DFT results

Calculations on SrBi2O6 (space group P-31m, #162) with LDA yield an atomic volume of 15.4 Å³ per atom. In experiments on SrBi2O6 (P-31m), the volume is 15.77 Å³/atom (diffraction).